Calculated properties

- tetragonal Ir3AlSi3 (No. 76): GGA-PBEsol magnetic moment 0.00 Bohr magnetons per atom
- monoclinic GeSi4H2Br (No. 12): r2SCAN+rVV10 theoretical density 2.68 g/cm3, E_coh 3.78 eV per atom
- rhombohedral LaY3Ge3 (No. 161): r²SCAN mean atomic volume 26.0 Å3/atom
- MgZnTeSe (P3m1): HSE magnetic moment 0.00 Bohr magnetons per atom
- orthorhombic CdZn3S4 (210) (No. 31): r2SCAN+rVV10 surface energy per unit area 0.60 J m⁻²
- hexagonal Hf3B4N (10-14) (No. 194): r²SCAN surface energy per unit area 2.77 J m⁻²
- orthorhombic RbTcO4 (001) (No. 60): r2SCAN+rVV10 surface energy per unit area 0.23 J m⁻²
- rhombohedral PaCo4Te (No. 160): r²SCAN calculated band gap E_g 0.00 eV
- hexagonal Ra3H (No. 182): r²SCAN mean atomic volume 50.3 Å3/atom
- tetragonal ZnBe3Te4 (No. 121): r2SCAN+rVV10 theoretical density 5.25 g/cm3, energy relative to the most stable decomposition products 9 meV/atom, E_coh 3.38 eV per atom
- Ba2AgTaO5 (P4/mmm): r²SCAN magnetic moment 0.00 Bohr magnetons per atom
- tetragonal Hf2PdN (110) (No. 129): r²SCAN work function 3.66 eV
- SrMgSiO4 (Pnma): r2SCAN+U, at the ground state's structure estimated depth of the Ce³⁺ 5d level below the conduction band edge 0.84 eV
- orthorhombic Li2Ga2GeS6 (No. 43): HSE E_f -0.92 eV per atom
- Bi3Cu3O11 (Pn-3): r²SCAN calculated band gap E_g 0.00 eV
- triclinic La8Ti7IrNb7MoO48 (No. 1): r2SCANh calculated band gap E_g 2.06 eV
- triclinic Cu4Al20TeS31 (No. 1): r2SCAN+rVV10 theoretical density 2.78 g/cm3, energy relative to the most stable decomposition products 45 meV/atom, E_coh 4.50 eV per atom
- rhombohedral Mg3B2O2 (10-17) (No. 166): r²SCAN (remark: on (10−17), next to Mg) r2SCAN activation energy for dissociation of adsorbed H2 0.06 eV, energy of the H2 dissociation transition state with the r2SCAN functional -0.19 eV
- rhombohedral AlSiS3 (No. 148): r2SCAN+rVV10 E_f -0.93 eV per atom
- Ga2Nb5O10 (Amm2): r²SCAN magnetic moment 0.00 Bohr magnetons per atom
- NiRhO3 (R3c): r²SCAN magnetic moment 0.20 Bohr magnetons per atom
- cubic Fe3Zn2B (110) (No. 213): r²SCAN surface energy per unit area 2.03 J m⁻²
- monoclinic La23RuO24(O2)12 (021) (No. 6): r²SCAN (remark: may be polar) surface energy per unit area 0.75 J m⁻²
- LaNbO4 (P2/c), (11-1) surface: r2SCAN+rVV10 surface energy per unit area 0.91 J m⁻²
- triclinic AgAlGeS4 (No. 1): HSE magnetic moment 0.00 Bohr magnetons per atom
- tetragonal CaZn2Ge2 (No. 139): GGA-PBEsol theoretical density 5.57 g/cm3, energy relative to the most stable decomposition products 15 meV/atom, density of states at the Fermi level 0.31 per eV per atom
- orthorhombic Be18Zr19Te18 (No. 25): r2SCAN+rVV10 shear modulus of elasticity 29 GPa, E-modulus 73 GPa
- orthorhombic LiBiO3 (No. 56): r2SCAN+rVV10 theoretical density 7.57 g/cm3, energy relative to the most stable decomposition products -6 meV/atom, E_coh 3.94 eV per atom
- cubic HgZn7Te8 (No. 216): r2SCAN+rVV10 mean atomic volume 28.9 Å3/atom
- monoclinic LuCuS2 (No. 12): r2SCAN+rVV10 E_f -1.51 eV per atom
- ramsdellite TiO2 (001) (No. 62): r²SCAN valence band maximum below the vacuum level 7.90 eV; vs experimental value: TiO2 (P42/mnm): ionisation energy 7.57 eV (single crystal, (001) face, UPS work function plus XPS valence-band edge)
- cubic KNa2BiTe3 (210) (No. 198): r2SCAN+rVV10 surface energy per unit area 0.38 J m⁻²